PET-MAD-S 1.6 (machine-learned potential) gives ordered ScTe₀.₇₅Se₀.₂₅ (Cmmm, #65) (-1.2% [100] uniaxial strain) a V/N of 24.0 Å³ per atom.

LDA predicts that Rb₂SnH₅F (I4mm, #107) has an effective mass of electrons of 0.49 m_0.

r²SCAN gives InSnBi (Pnma, #62) (biaxially strained by +0.5% in the (010) plane) a V/N of 29.6 Å³ per atom.

In the lab, CClN (Pmmn) shows a volume of 21.63 Å³/atom (diffraction). LDA predicts that CClN (R3m, #160) has a V/N of 17.4 Å³ per atom.

HSE predicts that Ni₇Ga (I4/mmm, #139) (using the Fe₇Ga cell parameters) has a DOS within ~0.2 eV of E_F of 0.316 states/eV per atom, a spin polarisation in the vicinity of the Fermi level of -20.54 % and a max. atomic spin moment m_s of 0.978 Bohr magnetons.

r²SCAN predicts that Ga₄Al₃NP₆ (R3m, #160) has a unit-cell parameter a of 3.761 Å, a c lattice constant of 64.77 Å, a mass density of 3.515 g/cc and a mean nearest-neighbor separation of 2.268 Å.

PBEsol+DMFT gives TiW2Se4Te2 (P3m1) a long-time d-shell moment in the paramagnet (maximum over sites) of 0.226 Bohr magnetons, an instantaneous d-shell moment (maximum over sites) of 1.631 Bohr magnetons and an effective mass enhancement of 1.127.

rVV10 gives C₂H₂N₆O₄ (P2₁/c, #14) (at a pressure of 4.5 GPa) a calculated bandgap of 2.69 eV.

r²SCAN predicts that BaPdS₂ (Cmcm, #63) (biaxially strained by -1% in the (001) plane) has an effective mass of electrons of 0.57 m_0.

BLYP gives Tl₂MnSnTe₄ (I4̄2m, #121) (biaxially strained by -1% in the (001) plane) a max. atomic spin moment m_s of 4.486 Bohr magnetons.

rVV10 gives C₆H₁₃ClN₂ (Cmc2₁, #36) a softest optical mode frequency at q = 0 (negative if unstable) of 35.44 cm-1.

AM05 gives Ti₂CSb (P6₃/mmc, #194) a V/N of 14.6 Å³ per atom.